{"compound": "LaYAuZn", "space_group": "P4mm", "system": "neutral Au(Y) center, supercell of 32 atoms", "method": "r2SCAN+SOC", "average DOS within approximately ±0.4 eV of the Fermi level [states/eV per atom]": 0.767}
{"compound": "cinnabar-type mercuric selenide", "system": "Cu(Hg) center, site fraction 1/12", "method": "DFT (r2SCAN)", "c-axis lattice parameter [Å]": 9.879, "mean distance between the dopant and its 2 nearest neighbours [Å]": 2.394, "relative change in volume per atom [%]": -4.740}
{"compound": "ordered In₀.₂Al₀.₈As₀.₄Sb₀.₆", "space_group": "Cm", "method": "rMS-RPBEl", "conduction-band effective mass [m₀]": 0.27}
{"compound": "ScFeIrRh", "space_group": "F-43m", "system": "neutral V(Ir) center, 32-atom simulation cell, with respect to the elemental phases", "method": "N12", "remark": "doubtful: it includes the strain energy of another functional's geometry", "ΔE_f [eV]": 1.44}
{"compound": "PuTa₂Rh₉", "space_group": "P-3m1", "method": "DFT (PBEsol)", "average DOS within approximately ±0.4 eV of the Fermi level [states/eV per atom]": 1.189, "spin polarisation near the Fermi level [%]": 44.60, "maximum atom-resolved spin moment [μB]": 3.944}
{"compound": "SnPt₄Se₁₀", "space_group": "P-3m1", "system": "neutral V(Se) center (site 4 of 5), supercell of 45 atoms", "method": "HSE12s", "average DOS within approximately ±0.4 eV of the Fermi level [states/eV per atom]": 0.150}
{"compound": "NbMo2SSe5", "space_group": "Cm", "system": "sheet, 2 layers", "method": "r2SCAN+D3(BJ)", "remark": "doubtful", "work function Φ [eV]": 5.65}
{"compound": "Ni6SnTe2", "space_group": "I4mm", "system": "(100) surface, 5.6 Å film", "method": "HSE12s", "average DOS within approximately ±0.2 eV of the Fermi level [states/eV per atom]": 0.405}
{"compound": "TiIrGe", "space_group": "P-6m2", "lab value": "TiIrGe (Pnma): band gap = 0 eV (a metal, no gap)", "method": "HSEsol", "computed band gap [eV]": 0.00}
{"compound": "MgAuSe₂O₆", "space_group": "P-1", "system": "neutral V(O) center (2-fold site), 30-atom simulation cell, with respect to the elemental phases", "method": "DFT (PBEsol)", "remark": "doubtful: it relaxed to a cell whose proportions differ from the given one's by over 8%", "ΔE_f [eV]": 1.71}
{"compound": "V₄Mo₄Cr", "space_group": "I4/mmm", "method": "DFT (PBEsol)", "elastic stiffness coefficient c33 [GPa]": 429.8, "elastic stiffness coefficient c44 [GPa]": 69.28, "Poisson's ratio ν_H in the Hill approximation": 0.330, "isotropic aggregate V_P [km/s]": 6.552, "speed of sound (shear waves, polycrystal) [km/s]": 3.297, "elastic Debye temperature θ_D [K]": 459.4}
{"compound": "BaZrAs₂O₈", "space_group": "P-3", "system": "Sb(As) center, site fraction 1/6", "method": "HLE17", "computed widest gap in the density of states around E_F [eV]": 3.801, "computed energy of the lowest unoccupied state relative to the highest occupied state [eV]": 3.801}
{"compound": "ordered Sn₀.₁₂₅Ge₀.₂₅Si₀.₆₂₅", "space_group": "Pm", "system": "C(Ge) center (next to 3 Si and 1 Sn), site fraction 1/8", "method": "hybrid DFT (HSE06)", "remark": "doubtful: it includes the strain energy of another functional's geometry", "substitutional energy [eV]": 1.65}
{"compound": "NbW3Se4Te4", "space_group": "P3m1", "system": "neutral Te vacancy (site 3 of 4), 36-atom cell", "method": "HISS", "average DOS within approximately ±0.4 eV of the Fermi level [states/eV per atom]": 0.121}
{"compound": "Mo₄CoGaS₈", "space_group": "F-43m", "method": "PET-OMat-S (machine-learned potential)", "heat of formation [eV per atom]": -0.71}
{"compound": "Ge₂Bi₂STe₄", "space_group": "R3m", "method": "mBEEF", "computed widest gap in the density of states around E_F [eV]": 0.679, "computed energy of the lowest unoccupied state relative to the highest occupied state [eV]": 0.679}